Calculated properties

* AlN (aluminum nitride), (10-10) biaxial strain, ε = +1.6%: MEAM (force field) cell volume per atom 10.6 A^3/atom [experiment: unstrained AlN (P63mc): volume 10.43 Å³/atom (diffraction)]
* HgCd2Zn2Se5 (P3m1): RPBE (remark: doubtful: the gap is so narrow that the bands may be inverted) hole eff. mass (directional harmonic avg.) 0.167 m_0
* Zn3Cd2S3Se2 (R3m): Stillinger-Weber (force field) arithmetic mean of the Voigt and Reuss shear moduli 35.49 GPa, E_Hill 91.30 GPa, C11 122.2 GPa, C12 46.42 GPa, C13 44.46 GPa, C33 125.8 GPa
* Sn2CoCu5 (Pmm2): r2SCAN total DOS at the Fermi energy 0.480 states/eV per atom
* GeSi2O6 (C222), (100) biaxial strain, ε = +1%: PBEsol cell parameter a 5.093 Å, length of lattice vector b 9.139 Å, lattice constant c 5.725 Å, volumetric mass density 2.801 g/cm^3, mean distance to the closest neighbouring atom 1.633 Å, shortest O nearest-neighbour distance 1.616 Å
* TaBiSe4, 2D sheet, uniaxially strained in-plane by -1%, normal to a shortest lattice vector: MS2 DOS within ~0.2 eV of EF 0.304 states/eV per atom
* Y4Sb2S3 (P-43m): LAK computed bandgap 0.21 eV
* B2NP (P-6m2): PBE+D3 cell volume per atom 12.6 A^3/atom
* Fe4MnO7 (C2/c): PBE+U E_form -1.70 eV atom⁻¹
* AlGaAsSb (R3m), same cell size and shape as GaAlPSb: PET-OMat-S+D3(BJ) (machine-learned potential) (remark: without LO-TO splitting) top zone-centre optical mode 361 cm⁻¹
* Co2Sr2O5 (P4/mmm), FM ordering: HSEsol magnetic moment per atom 0.67 μ_B/atom
* Cd3InAlO6 (R3m): r2SCAN computed bandgap 0.44 eV